First-principles data

Q: What does HSE give for LiGaS2 (space group Pna21)?
A: The calculated least direct gap is 4.25 eV and the calculated band gap with spin-orbit coupling is 4.23 eV.
As measured, it has a band gap of 4.15 eV and a band gap of 4.15 eV (orthorhombic Pna21, single crystal, optical absorption).

Task: estimate the HSE result for orthorhombic Mo2GdCsO8 (space group Pccm).
Answer: calculated least direct gap 5.07 eV

Q: What does HSE give for α-zinc diphosphide (space group P43212)?
A: The calculated least direct gap is 2.28 eV.
When it is measured, the smallest direct gap is 2.46 eV (at an unstated temperature).

Q: What does HSEsol give for ZnIn16Ge7Te32 (space group I-4)?
A: The calculated least direct gap is 1.00 eV, the density is 5.51 g/cm³ and the energy above competing phases is 88 meV/atom.